Simulation summary

DFT (PBEsol) predicts that ZrSiS (space group P4/nmm) has a lowest zone-center optical phonon frequency (negative if imaginary) of 133.8 1/cm.

PET-MAD-S 1.6 (machine-learned potential) predicts that monoclinic ordered In<sub>0.5</sub>Ga<sub>0.5</sub>AlO<sub>3</sub> (space group Cm, monoclinic) (under biaxial strain of +0.5% in the (001) plane) has a volume per atom of 10.4 Å3/atom.

GFN1-xTB (tight binding) gives cubic aluminum phosphide (space group Pa-3, cubic) an arithmetic mean of the Voigt and Reuss shear moduli of 35.87 GPa, an E<sub>Hill</sub> of 91.04 GPa, a stiffness matrix element C11 of 117.7 GPa, a stiffness matrix element C12 of 39.63 GPa, a stiffness matrix element C44 of 33.90 GPa and a ν (Hill average) of 0.269.

CHGNet 0.3.0 (machine-learned potential) predicts that L10 NiPt has a volume per atom of 13.3 Å3/atom.

PET-OMat-S (machine-learned potential) gives monoclinic RuV<sub>2</sub>NbO<sub>8</sub> (space group C2/m, monoclinic) a lowest zone-center optical phonon frequency (negative if imaginary) of -187.4 1/cm.

DFT (PBE) predicts that tetragonal AuMnAs (space group P4/nmm, tetragonal) (remark: not the ground state) has a ΔH<sub>f</sub> of 0.09 eV per atom.

r2SCAN+rVV10 predicts that germanium has a volume per atom of 22.8 Å3/atom. Experiment gives it a volume of 22.64 Å³/atom (298 K, diffraction).

DFT (PBEsol) predicts that Cd5Zn3S4Se4 (space group Cm) has a directionally averaged hole effective mass (harmonic mean) of 0.238 m₀.

optB88-vdW gives 1T-HfSe2 (space group P-3m1) a theoretical minimum vertical band gap of 1.536 eV. In the lab, it shows a smallest direct gap of 2.02 eV (1T, reflectivity).

DFT (PBE) predicts that hexagonal NbWCo<sub>6</sub> (space group P-6m2, hexagonal) (under biaxial strain of +2.4% in the (0001) plane) has an average DOS within approximately ±0.2 eV of the Fermi level of 0.975 states/eV per atom.

SevenNet-l3i5 (machine-learned potential) gives SnSi3O8 (space group Fmm2) a ΔH<sub>f</sub> of -2.38 eV per atom.

DFT (LDA) predicts that L21 MnAu<sub>2</sub>Al has a magnetic moment of 0.94 μB/atom. As measured, it has a saturation moment per atom of 1.05 μB (L21, spontaneous magnetisation at 4.2 or 5 K).